Relaxed structures from a DFT study of Zr on Ti's site in BaTiO3 (R3m)

They can include metastable forms and reference structures, such as a clean host or a free molecule. Learned potentials proposed many of the starting structures, and made any amorphous part.

A periodic cell (Ba12O36Ti11Zr), relaxed in r2SCAN with forces of up to 0.16 eV/Å left:
60
Lattice="-5.6797 6.5584 -4.6628 2.8399 8.198 4.6628 5.6797 6.5584 -4.6628" pbc="T T T"
Ba -0.033 9.825 -6.963
O 1.497 12.263 -6.986
O -2.813 9.791 -6.923
O 2.867 9.805 -6.929
Ti -2.945 8.256 -5.821
Ti 2.766 8.254 -5.836
Zr -0.032 13.125 -5.79
Ba 5.645 6.57 -4.657
O 1.466 18.834 -4.654
O -2.803 6.524 -4.594
O 2.853 6.527 -4.608
Ba -0.023 6.569 -4.612
O -4.205 9.008 -4.636
O -1.369 9.017 -4.58
O 1.475 8.991 -4.633
O 4.301 9.044 -4.603
O 0.034 11.415 -4.57
Ba 2.836 11.473 -4.606
O 1.493 13.983 -4.584
O 2.869 16.439 -4.64
Ti 2.743 4.997 -3.476
Ti 5.576 9.862 -3.465
Ti -0.099 9.826 -3.447
Ti 2.777 14.731 -3.375
Ba -0.023 3.287 -2.297
O -1.37 5.748 -2.26
O 1.455 5.72 -2.308
O 4.228 5.695 -2.336
Ba -2.835 8.22 -2.295
O 0.04 8.187 -2.271
Ba 2.794 8.212 -2.292
O 5.714 8.269 -2.337
O -1.37 10.642 -2.305
O -4.21 10.686 -2.281
O 1.478 10.681 -2.26
O 4.301 10.665 -2.317
Ba -0.029 13.111 -2.26
Ba 5.649 13.116 -2.278
O -2.822 13.152 -2.301
O 2.868 13.167 -2.306
O 1.478 15.568 -2.303
O 4.297 15.596 -2.282
O -1.375 15.593 -2.246
Ti -0.112 6.567 -1.121
Ti -2.947 11.427 -1.088
Ti 2.758 11.427 -1.073
O 0.033 4.925 0.041
Ba 2.791 4.914 0.044
O -1.369 7.371 0.024
Ba -0.026 9.832 0.042
O 2.853 9.888 0.025
O 1.459 12.298 0.035
O 4.291 12.304 0.049
O 1.451 7.402 0.071
O 4.226 7.43 0.088
Ba 5.639 9.872 0.066
O -1.366 12.314 0.06
Ti -0.063 13.154 1.131
Ti 2.749 8.129 1.231
O 1.449 9.019 2.374

A periodic cell (Ba12O36Ti11Zr, charge +2), relaxed in r2SCAN with forces of up to 0.26 eV/Å left:
60
Lattice="-5.6797 6.5584 -4.6628 2.8399 8.198 4.6628 5.6797 6.5584 -4.6628" pbc="T T T"
O 0.095 14.837 -7.042
O -2.843 9.795 -6.909
O 2.875 9.836 -6.935
O 0.962 11.628 -5.922
Zr -0.164 13.335 -5.791
O 0.12 11.477 -4.679
O 2.827 6.553 -4.612
O -1.366 9.038 -4.572
O 1.437 9.027 -4.606
O 4.324 9.063 -4.597
O 1.46 14.009 -4.597
O 4.25 13.975 -4.598
O 2.866 16.366 -4.619
O -2.904 6.518 -4.459
Ba 2.992 11.464 -4.536
Ti 5.721 9.814 -3.596
Ti 2.876 14.758 -3.586
Ti -0.002 9.685 -3.47
Ba 2.733 17.898 -2.414
O 1.35 5.784 -2.27
O 4.184 5.776 -2.342
Ba -2.781 8.24 -2.33
O 0.012 8.223 -2.296
Ba 2.793 8.228 -2.347
O -4.189 10.703 -2.277
O -1.367 10.725 -2.341
O 1.481 10.669 -2.256
Ba 0.017 13.144 -2.291
O 2.87 13.098 -2.267
Ba 5.686 13.145 -2.324
O 4.293 15.612 -2.268
O -1.466 5.759 -2.225
O 4.287 10.667 -2.232
O -2.832 13.107 -2.237
O -1.41 15.595 -2.227
O 1.375 15.553 -2.224
Ti -2.849 11.518 -1.267
Ti 2.895 11.477 -1.257
Ti 0.003 6.475 -1.196
Ti -0.024 16.394 -1.246
Ti 5.618 16.456 -1.232
Ba 2.826 4.917 -0.014
O 0.047 4.962 0.044
Ba -0.017 9.849 -0.015
Ba 5.686 9.935 0.036
O 1.433 12.315 0.035
O 7.077 12.322 0.038
Ba 2.846 14.747 -0.022
O 1.431 2.517 0.055
O 1.42 7.423 0.064
O 2.836 9.836 0.091
O 4.27 12.319 0.074
O 4.18 7.425 0.151
O -1.39 12.344 0.153
Ti 0.137 13.024 1.044
Ti 2.718 8.285 1.137
Ti 5.702 13.173 1.061
Ba 2.875 11.479 2.327
O 1.413 9.034 2.399
Ba 2.825 8.209 4.615

A periodic cell (Ba26O78Ti25Zr), relaxed in r2SCAN:
130
Lattice="-2.8399 11.4772 -4.6628 -8.5196 -1.6396 -9.3255 -5.6797 6.5584 9.3255" pbc="T T T"
O -10 4.113 -11.452
O -9.958 8.988 -11.518
Zr -11.444 9.845 -10.372
Ba -8.57 8.182 -9.198
O -8.599 3.279 -9.126
O -10.047 5.752 -9.11
O -11.443 8.15 -9.089
O -12.914 10.697 -9.094
O -9.969 10.697 -9.095
O -7.195 10.686 -9.113
Ti -8.598 1.63 -8.132
Ti -11.437 6.511 -8.097
Ti -8.559 11.509 -8.094
O -8.604 0.084 -6.854
Ba -8.595 4.923 -6.882
Ba -5.757 9.842 -6.879
O -10.057 2.498 -6.788
O -7.146 2.497 -6.789
O -11.446 4.913 -6.784
O -5.754 4.908 -6.786
O -9.993 7.399 -6.778
O -7.2 7.4 -6.789
Ba -11.438 9.849 -6.833
O -8.595 9.824 -6.789
O -12.842 12.324 -6.784
O -10.042 12.324 -6.782
Ti -11.443 3.278 -5.79
Ti -5.76 3.287 -5.797
Ti -8.589 8.208 -5.79
Ti -11.459 13.133 -5.785
Ba -5.762 6.568 -4.552
Ba -2.922 11.484 -4.567
O -5.753 1.629 -4.453
Ba -8.601 1.683 -4.53
O -9.998 4.123 -4.456
O -7.204 4.123 -4.456
O -4.317 4.123 -4.455
O -8.598 6.538 -4.456
Ba -11.435 6.569 -4.545
O -12.838 9.04 -4.455
O -10.046 9.041 -4.454
O -7.171 9.029 -4.464
O -4.364 9.026 -4.479
Ba -14.277 11.488 -4.541
O -11.439 11.455 -4.453
Ba -8.602 11.486 -4.547
O -5.77 11.459 -4.478
O -15.674 13.946 -4.478
O -12.863 13.946 -4.464
O -9.994 13.963 -4.453
Ti -8.604 4.932 -3.461
Ti -2.924 4.922 -3.468
Ti -11.441 9.843 -3.459
Ti -5.75 9.856 -3.47
Ti -14.303 14.77 -3.464
Ba -11.439 3.295 -2.214
Ba -5.764 3.289 -2.215
Ba -14.275 8.209 -2.22
Ba -8.597 8.207 -2.225
Ba -2.919 8.172 -2.224
O -4.404 10.628 -2.192
Ba -11.445 13.126 -2.223
Ba -5.79 13.137 -2.228
O -4.323 0.843 -2.133
O -8.603 3.263 -2.128
O -2.925 3.258 -2.132
O -12.838 5.762 -2.128
O -10.04 5.764 -2.13
O -7.161 5.753 -2.123
O -4.366 5.756 -2.123
O -11.434 8.182 -2.13
O -5.768 8.161 -2.126
O -12.88 10.668 -2.125
O -10.004 10.68 -2.121
O -7.22 10.68 -2.127
O -14.272 13.08 -2.123
O -8.603 13.104 -2.121
O -12.817 15.602 -2.125
Ti -2.912 1.653 -1.133
Ti -11.442 6.567 -1.139
Ti -5.766 6.56 -1.139
Ti -14.276 11.466 -1.131
Ti -8.609 11.485 -1.139
Ba -8.604 4.92 0.112
Ba -2.916 4.917 0.11
Ba -11.443 9.844 0.114
Ba -5.792 9.825 0.125
Ba -8.611 14.773 0.11
O -4.365 2.483 0.208
O -1.485 2.487 0.184
O -11.431 4.901 0.187
O -5.762 4.901 0.209
O -12.877 7.407 0.186
O -9.996 7.4 0.207
O -7.206 7.399 0.21
O -4.316 7.392 0.215
O -8.601 9.821 0.207
O -12.83 12.32 0.208
O -10.041 12.318 0.208
O -7.163 12.327 0.213
O -11.437 14.739 0.209
O -5.771 14.748 0.209
Ti -5.769 3.291 1.194
Ti -8.603 8.203 1.195
Ti -11.434 13.115 1.198
Ti -5.81 13.147 1.231
Ba -11.417 6.58 2.437
Ba -5.766 6.563 2.447
Ba -8.609 11.48 2.45
O -7.196 4.125 2.54
O -4.316 4.127 2.541
O -8.598 6.546 2.539
O -10.04 9.04 2.538
O -7.156 9.042 2.538
O -4.367 9.039 2.545
O -5.767 11.464 2.541
O -9.99 13.956 2.531
O -7.199 13.951 2.529
O -8.599 16.375 2.536
Ti -8.598 4.924 3.526
Ti -5.76 9.843 3.53
Ti -8.613 14.767 3.534
Ba -8.594 8.211 4.771
O -7.154 5.766 4.872
O -4.365 5.767 4.87
O -5.762 8.184 4.87
O -7.206 10.679 4.87
O -8.601 13.099 4.867
Ti -5.76 6.568 5.853
O -7.206 7.402 7.199

A periodic cell (Ba12O36Ti11Zr), relaxed in HSE06 with forces of up to 0.12 eV/Å left:
60
Lattice="-5.6797 6.5584 -4.6628 2.8399 8.198 4.6628 5.6797 6.5584 -4.6628" pbc="T T T"
Ba -0.048 9.826 -6.972
O -1.444 12.254 -6.987
O 1.504 12.261 -6.985
O -2.809 9.774 -6.906
O 2.873 9.789 -6.917
Ti 2.734 8.269 -5.867
Ti -2.977 8.274 -5.833
Zr -0.041 13.138 -5.802
Ba 5.621 6.575 -4.662
O 2.886 16.447 -4.651
O 1.489 18.824 -4.657
O -2.794 6.508 -4.584
O 2.857 6.511 -4.593
Ba -0.029 6.57 -4.621
O -4.191 8.995 -4.639
O -1.347 9.015 -4.568
O 1.489 8.979 -4.644
O 4.318 9.05 -4.584
O 0.041 11.41 -4.573
Ba 2.82 11.465 -4.603
O 1.505 13.984 -4.585
Ti 2.718 5.027 -3.488
Ti -0.122 9.839 -3.472
Ti 5.541 9.879 -3.481
Ti 2.746 14.716 -3.366
Ba -0.045 3.292 -2.294
O 1.467 5.709 -2.312
Ba -2.862 8.231 -2.302
O 0.045 8.168 -2.265
Ba 2.766 8.221 -2.299
O 5.714 8.265 -2.332
O -1.336 10.625 -2.323
O -4.184 10.695 -2.264
O 4.316 10.664 -2.317
Ba -0.039 13.105 -2.264
Ba 5.634 13.115 -2.278
O -2.811 13.159 -2.303
O 2.878 13.19 -2.323
O 1.498 15.562 -2.315
O 4.316 15.603 -2.279
O -1.356 5.753 -2.245
O 1.506 10.695 -2.241
O -1.356 15.599 -2.232
Ti -0.139 6.588 -1.146
Ti -2.978 11.413 -1.073
Ti 2.737 11.406 -1.054
Ba 2.761 4.912 0.044
O -1.35 7.36 0.004
Ba -0.034 9.822 0.041
O 2.86 9.906 0.022
O 1.474 12.299 0.034
O 0.038 4.908 0.056
O 1.476 7.407 0.092
O 4.236 7.433 0.091
Ba 5.626 9.873 0.07
O -1.338 12.323 0.065
O 4.314 12.308 0.065
Ti -0.088 13.173 1.11
Ti 2.726 8.098 1.244
O 1.467 9.014 2.379

A periodic cell (Ba12O36Ti11Zr, charge +1, net moment 1 μB), relaxed in HSE06 with forces of up to 0.15 eV/Å left:
60
Lattice="-5.6797 6.5584 -4.6628 2.8399 8.198 4.6628 5.6797 6.5584 -4.6628" pbc="T T T"
Ba -0.05 9.829 -6.971
O -1.444 12.24 -6.987
O 1.501 12.254 -6.977
O -2.796 9.767 -6.915
O 2.885 9.764 -6.911
Ti -2.994 8.275 -5.841
Ti 2.713 8.259 -5.849
Zr -0.055 13.12 -5.79
O 1.546 18.854 -4.733
O -2.798 6.5 -4.582
O 2.858 6.524 -4.593
Ba -0.036 6.582 -4.609
Ba 5.635 6.604 -4.636
O -4.2 8.995 -4.642
O -1.354 9.029 -4.556
O 1.476 8.985 -4.636
O 4.319 9.05 -4.578
O 0.048 11.405 -4.556
Ba 2.835 11.459 -4.624
O 1.504 13.965 -4.557
O 2.877 16.398 -4.616
O -1.466 13.925 -4.507
Ti 2.713 5.047 -3.489
Ti -0.14 9.842 -3.486
Ti 5.537 9.876 -3.48
Ti 2.738 14.732 -3.388
Ba -0.044 3.322 -2.295
O 1.469 5.719 -2.321
Ba -2.865 8.197 -2.319
O 0.027 8.189 -2.253
Ba 2.775 8.233 -2.328
O 5.701 8.257 -2.305
O -4.18 10.652 -2.257
O -1.37 10.666 -2.306
O 4.303 10.664 -2.299
O -2.804 13.115 -2.271
Ba -0.02 13.129 -2.253
O 2.878 13.135 -2.278
Ba 5.64 13.118 -2.297
O 1.51 15.54 -2.311
O 4.317 15.589 -2.268
O -1.349 5.762 -2.233
O 1.513 10.705 -2.217
O -1.353 15.6 -2.238
Ti -0.146 6.614 -1.138
Ti -2.952 11.319 -1.081
Ti 2.741 11.522 -1.147
Ba 2.744 4.909 0.006
O -1.358 7.36 0.025
Ba -0.039 9.845 0.032
O 1.495 12.293 0.036
O 0.041 4.904 0.076
O 1.469 7.426 0.068
O 2.861 9.844 0.061
Ba 5.62 9.888 0.054
O -1.319 12.303 0.082
O 4.332 12.303 0.07
Ti 2.712 8.304 1.094
Ti -0.09 13.164 1.112
O 1.492 8.96 2.381

A periodic cell (Ba12O36Ti11Zr, charge +2), relaxed in HSE06 with forces of up to 0.12 eV/Å left:
60
Lattice="-5.6797 6.5584 -4.6628 2.8399 8.198 4.6628 5.6797 6.5584 -4.6628" pbc="T T T"
O 0.093 14.841 -7.032
O -2.835 9.778 -6.891
O 2.886 9.821 -6.92
O 0.931 11.618 -5.881
Zr -0.182 13.334 -5.792
O 0.123 11.481 -4.673
O 2.83 6.549 -4.61
O 1.421 9.023 -4.581
O 4.344 9.072 -4.586
O 1.455 14.014 -4.588
O 4.231 13.982 -4.584
O 2.864 16.354 -4.595
O -1.352 9.043 -4.544
Ba 2.99 11.447 -4.532
O -2.897 6.502 -4.423
Ti 5.722 9.799 -3.627
Ti 2.868 14.761 -3.631
Ti 0.006 9.642 -3.496
Ba 2.777 8.241 -2.375
Ba 2.736 17.901 -2.419
O 4.167 5.795 -2.324
O 0.003 8.223 -2.291
Ba -2.782 8.256 -2.346
O -4.171 10.715 -2.259
O -1.381 10.734 -2.315
Ba 0.017 13.147 -2.3
O 2.869 13.084 -2.255
Ba 5.686 13.135 -2.343
O 4.307 15.624 -2.257
O -1.451 5.758 -2.203
O 1.329 5.797 -2.245
O 1.495 10.678 -2.235
O 4.274 10.68 -2.222
O -2.828 13.099 -2.221
O -1.394 15.602 -2.205
O 1.368 15.561 -2.199
Ti -2.83 11.516 -1.318
Ti 2.89 11.482 -1.295
Ti -0.025 16.397 -1.282
Ti 5.63 16.447 -1.289
Ti -0.012 6.45 -1.227
Ba 2.805 4.907 -0.024
Ba -0.022 9.844 -0.041
Ba 5.687 9.961 0.011
O 1.431 12.319 0.04
Ba 2.861 14.734 -0.043
O 1.426 2.525 0.068
O 0.041 4.961 0.052
O 1.432 7.439 0.086
O 2.832 9.823 0.113
O 4.288 12.33 0.096
O 7.069 12.337 0.058
O 4.177 7.43 0.162
O -1.37 12.34 0.176
Ti 0.136 13.02 1.016
Ti 5.717 13.183 1.015
Ti 2.703 8.291 1.103
Ba 2.887 11.473 2.307
O 1.409 9.037 2.41
Ba 2.834 8.202 4.588

A periodic cell (Ba12O36Ti11Zr, charge +2), relaxed in DD-RSH-CAM with forces of up to 0.13 eV/Å left:
60
Lattice="-5.6797 6.5584 -4.6628 2.8399 8.198 4.6628 5.6797 6.5584 -4.6628" pbc="T T T"
O 0.082 14.844 -7.03
O -2.829 9.772 -6.886
O 2.888 9.818 -6.92
O 0.897 11.621 -5.845
Zr -0.191 13.342 -5.786
O 2.835 6.55 -4.613
O 1.413 9.025 -4.578
O 4.35 9.076 -4.586
O 0.095 11.488 -4.649
O 1.452 14.02 -4.585
O 4.221 13.979 -4.587
O 2.862 16.347 -4.591
O -1.347 9.043 -4.539
Ba 2.987 11.444 -4.541
O -2.886 6.483 -4.42
Ti 5.719 9.798 -3.627
Ti 2.864 14.759 -3.637
Ti 0.005 9.638 -3.496
Ba 2.775 8.245 -2.38
Ba -2.784 8.253 -2.353
Ba 2.746 17.902 -2.421
O 4.163 5.802 -2.326
O 0.001 8.22 -2.294
O -4.167 10.717 -2.258
O -1.39 10.725 -2.306
Ba 0.014 13.149 -2.3
O 2.867 13.079 -2.257
Ba 5.685 13.134 -2.348
O 4.316 15.627 -2.257
O -1.437 5.75 -2.208
O 1.328 5.802 -2.24
O 1.499 10.678 -2.236
O 4.266 10.687 -2.225
O -2.826 13.092 -2.218
O -1.387 15.607 -2.2
O 1.366 15.568 -2.196
Ti -2.83 11.513 -1.321
Ti 2.885 11.483 -1.299
Ti -0.023 16.402 -1.284
Ti 5.636 16.442 -1.296
Ti -0.013 6.45 -1.232
Ba 2.8 4.907 -0.025
O 0.04 4.955 0.049
Ba -0.023 9.838 -0.046
Ba 5.687 9.969 0.007
O 1.443 12.312 0.036
Ba 2.866 14.733 -0.05
O 1.424 2.523 0.072
O 1.433 7.443 0.091
O 2.831 9.819 0.114
O 4.301 12.337 0.095
O 7.07 12.344 0.064
O 4.168 7.44 0.16
O -1.351 12.334 0.174
Ti 0.152 13.008 1.01
Ti 5.723 13.192 1.011
Ti 2.703 8.293 1.098
Ba 2.895 11.473 2.304
O 1.408 9.042 2.408
Ba 2.841 8.201 4.582

A periodic cell (Ba12O36Ti11Zr), relaxed in DD-RSH-CAM with forces of up to 0.13 eV/Å left:
60
Lattice="-5.6797 6.5584 -4.6628 2.8399 8.198 4.6628 5.6797 6.5584 -4.6628" pbc="T T T"
Ba -0.048 9.821 -6.973
O 1.503 12.259 -6.991
O -2.81 9.767 -6.902
O 2.871 9.783 -6.914
Ti 2.73 8.268 -5.87
Ti -2.979 8.273 -5.832
Zr -0.044 13.139 -5.803
Ba 5.622 6.58 -4.667
O 2.883 16.453 -4.655
O 1.495 18.822 -4.66
O -2.796 6.504 -4.579
O 2.854 6.506 -4.59
Ba -0.03 6.571 -4.622
O -4.185 8.994 -4.642
O -1.346 9.017 -4.566
O 1.489 8.977 -4.645
O 4.321 9.054 -4.58
O 0.04 11.405 -4.569
Ba 2.823 11.463 -4.604
O 1.505 13.983 -4.58
Ti 2.717 5.028 -3.486
Ti -0.125 9.842 -3.478
Ti 5.541 9.878 -3.478
Ti 2.742 14.714 -3.369
Ba -0.044 3.29 -2.292
O 1.469 5.709 -2.315
O 4.233 5.697 -2.324
Ba -2.862 8.234 -2.303
O 0.044 8.163 -2.262
Ba 2.769 8.224 -2.3
O 5.711 8.264 -2.329
O -1.333 10.621 -2.329
O -4.179 10.698 -2.261
O 4.32 10.664 -2.322
Ba -0.041 13.103 -2.258
Ba 5.635 13.112 -2.278
O -2.814 13.165 -2.305
O 2.878 13.195 -2.325
O 1.501 15.56 -2.32
O 4.317 15.603 -2.279
O -1.354 5.754 -2.243
O 1.512 10.697 -2.238
O -1.353 15.601 -2.229
Ti -0.141 6.589 -1.149
Ti -2.978 11.413 -1.073
Ti 2.736 11.407 -1.05
Ba 2.759 4.912 0.043
O -1.348 7.359 -0.001
Ba -0.037 9.828 0.036
O 2.859 9.912 0.019
O 1.476 12.299 0.031
O 0.036 4.902 0.061
O 1.478 7.411 0.094
O 4.231 7.431 0.095
Ba 5.625 9.875 0.069
O -1.336 12.327 0.069
O 4.317 12.31 0.068
Ti -0.089 13.174 1.114
Ti 2.727 8.096 1.244
O 1.461 9.013 2.376

A periodic cell (Ba12O36Ti11Zr, charge +1, net moment 1 μB), relaxed in DD-RSH-CAM with forces of up to 0.15 eV/Å left:
60
Lattice="-5.6797 6.5584 -4.6628 2.8399 8.198 4.6628 5.6797 6.5584 -4.6628" pbc="T T T"
Ba -0.054 9.826 -6.968
O -1.448 12.248 -6.987
O 1.498 12.25 -6.982
O -2.801 9.766 -6.908
O 2.884 9.76 -6.909
Ti -2.993 8.273 -5.839
Ti 2.715 8.255 -5.846
Zr -0.057 13.127 -5.795
O 1.549 18.838 -4.727
O -2.805 6.496 -4.578
O 2.859 6.52 -4.593
Ba -0.038 6.581 -4.61
Ba 5.634 6.607 -4.64
O -4.193 8.99 -4.648
O -1.357 9.032 -4.552
O 1.478 8.979 -4.648
O 4.32 9.052 -4.571
O 0.037 11.398 -4.556
Ba 2.831 11.459 -4.624
O 1.508 13.962 -4.553
O 2.876 16.388 -4.613
O -1.468 13.935 -4.512
Ti 2.711 5.042 -3.488
Ti -0.15 9.852 -3.48
Ti 5.539 9.883 -3.474
Ti 2.741 14.735 -3.393
Ba -0.047 3.32 -2.286
O 1.469 5.717 -2.326
Ba -2.875 8.194 -2.32
O 0.022 8.188 -2.256
Ba 2.769 8.238 -2.333
O 5.696 8.253 -2.307
O -1.372 10.662 -2.308
O 4.313 10.662 -2.307
O -2.8 13.111 -2.275
Ba -0.018 13.133 -2.251
O 2.881 13.132 -2.276
Ba 5.644 13.122 -2.296
O 1.516 15.537 -2.314
O 4.322 15.587 -2.266
O -1.349 5.764 -2.23
O -4.173 10.651 -2.248
O 1.515 10.707 -2.217
O -1.351 15.602 -2.238
Ti -0.144 6.617 -1.139
Ti -2.952 11.318 -1.071
Ti 2.74 11.533 -1.146
Ba 2.737 4.909 0.003
O -1.354 7.357 0.018
Ba -0.037 9.851 0.035
O 1.496 12.296 0.031
O 0.041 4.902 0.082
O 1.472 7.433 0.064
O 2.861 9.851 0.058
Ba 5.622 9.888 0.06
O -1.317 12.3 0.084
O 4.333 12.304 0.068
Ti 2.721 8.313 1.081
Ti -0.095 13.165 1.119
O 1.499 8.953 2.369
